First-principles data

NaSn3Se4 in No. 139; r²SCAN+rVV10; shear modulus G 25 GPa; E 65 GPa
BiPtTe in No. 198, gap: HSE06, wavelength: 193, period: 100, width: 30, height: 300; Meep, on r²SCAN+rVV10; extinction ratio of the wire-grid polariser at a wavelength of 193 nm 32.3 dB; 193 nm transmittance as a wire-grid polarizer 12 %
La2PtO4 in No. 64, element: O, site: O2; BSE on r²SCAN; redshift of the first oxygen K-edge peak from the conduction band onset by the Bethe-Salpeter equation 0.4 eV; linear dichroism in O K-edge XAS 2.17 Mb
bixbyite In2O3 in Ia-3; r2SCAN meta-GGA; atomic volume 13.1 Å³/atom; vs lab value: volume 12.94 Å³/atom (diffraction)
ordered Cd0.25Zn0.75Se in No. 215; HSE06 hybrid DFT; atomic volume 24.5 Å³/atom
Pd5CdP in No. 123; r2SCAN meta-GGA; calculated band gap 0.00 eV
Ba2PdGa in R3m; r2SCAN meta-GGA; ⟨ε2^inter⟩ (λ = 800–2500 nm) 29.1; spectrally averaged (700–1350 nm) volume-normalised absorption of a small nanosphere in water 6.7 μm² per μm³; spectrally averaged (400–700 nm) volume-normalised absorption of a small nanosphere in water 41.2 μm² per μm³
Be2SeS in P-4m2; HSE06 hybrid DFT; a-axis lattice thermal conductivity at 300 K (BTE, HSE06) 92.94 W m-1 K-1; lattice thermal conductivity κb at 300 K from HSE06 BTE calculations 92.94 W m-1 K-1; c-axis κl at T = 300 K obtained by solving the BTE at the HSE06 level 66.74 W m-1 K-1; phonon mean free path at 50% cumulative lattice thermal conductivity at 300 K (BTE, HSE06) 223.3 nm; directionally averaged lattice thermal conductivity κL of the isotopically pure crystal at 300 K from the HSE06 phonon BTE 112.93 W m-1 K-1; four-phonon scattering fraction for heat-carrying phonons at 300 K (BTE, HSE06) 4.0 %
Ca3CdO4 in Pmmn, (021) surface; r²SCAN+rVV10; E_surf 0.96 J/m2
NbV2S in Cmcm; r2SCAN meta-GGA; atomic volume 13.7 Å³/atom
CdSnGeAsP in No. 1; HSEsol; calculated band gap 0.00 eV
keutschite (AgCu2AsS4), (111) face; r2SCAN meta-GGA (remark: may be polar); E_surf 0.39 J/m2